First-principles data

Q: What does HSEsol+SOC give for ScHfAl intermetallic in P4/nmm?
A: The V/N is 21.6 A^3/atom.

Q: What does SOGGA give for LaYBiSe (lanthanum yttrium bismuth selenide) in Cm?
A: The V/N is 28.4 A^3/atom.

Q: What does r²SCAN give for MgZnSSe in R3m (+1.5% biaxial strain in the (10-10) plane)?
A: The V/N is 23.1 A^3/atom.

Task: estimate the SG4 result for CdHg4Se2STe2 in Cm.
Answer: V/N 30.2 A^3/atom

Task: estimate the PBEsol result for CsKOsO4 (cesium potassium osmium oxide) in I-4.
Answer: V/N 25.2 A^3/atom

Q: What does PET-OMat-S (machine-learned potential) give for InAl3P3As in Amm2 (at 0.5 GPa)?
A: The V/N is 22.6 A^3/atom.

Q: What does r²SCAN give for La2CdCuSi2 (lanthanum cadmium copper silicide) in P-6m2?
A: The V/N is 23.4 A^3/atom.

Q: What does PBEsol give for Cr3MnAl2 in P4mm?
A: The V/N is 11.9 A^3/atom.

Q: What does r²SCAN give for BaSrTe2 (barium strontium telluride) in P4/mmm?
A: The V/N is 41.1 A^3/atom.

Q: What does r²SCAN give for Cd2Pb2PSb3 in C2?
A: The V/N is 34.0 A^3/atom.

Task: estimate the r²SCAN result for Sr2HfAlO6 (strontium hafnium aluminum oxide) in Fm-3m.
Answer: V/N 12.3 A^3/atom

Q: What does r²SCAN+SOC give for Al4PAs2Sb in I-42m?
A: The V/N is 23.7 A^3/atom.

Q: What does PET-OMAD-S (machine-learned potential) give for Zn2STe in R3m?
A: The V/N is 23.5 A^3/atom.

Q: What does rev-vdW-DF2 give for Sc2Se3 (scandium selenide) in P-3m1?
A: The V/N is 24.2 A^3/atom.

Q: What does r²SCAN give for Si3CGe2 in I-4m2 (-2.4% uniaxial strain along [110])?
A: The V/N is 16.9 A^3/atom.

Task: estimate the PBEsol result for D019 WCo3 in P63/mmc (-3% biaxial strain in the (0001) plane).
Answer: V/N 10.7 A^3/atom
When unstrained WCo3 (P63/mmc) is measured, the volume is 11.69 Å³/atom (diffraction).

Task: estimate the optPBE-vdW result for CaAuAs (calcium gold arsenide) in P-6m2.
Answer: V/N 23.5 A^3/atom

Q: What does HISS give for VNb2CN2 in I4/mmm?
A: The V/N is 10.2 A^3/atom.

Task: estimate the r²SCAN+rVV10 result for MgScCu intermetallic in I4mm.
Answer: V/N 18.5 A^3/atom

Task: estimate the EAM (force field) result for PtAu2 intermetallic in C2/m (-2.4% uniaxial strain along [100]).
Answer: V/N 17.2 A^3/atom

Task: estimate the PET-OMat-S (machine-learned potential) result for Zr3AgAl3Si2 in P-62m.
Answer: V/N 17.5 A^3/atom

Task: estimate the LDA result for InGaN2 (indium gallium nitride) in P-4m2.
Answer: V/N 13.1 A^3/atom

Q: What does PET-MAD-S 1.6+D3(BJ) (machine-learned potential) give for HfNb2O7 (hafnium niobium oxide) in Pa-3 (at 4 GPa)?
A: The V/N is 16.2 A^3/atom.

Task: estimate the WC result for chalcopyrite AgInSe2.
Answer: V/N 28.0 A^3/atom
In the lab, it shows a volume of 27.27 Å³/atom (diffraction).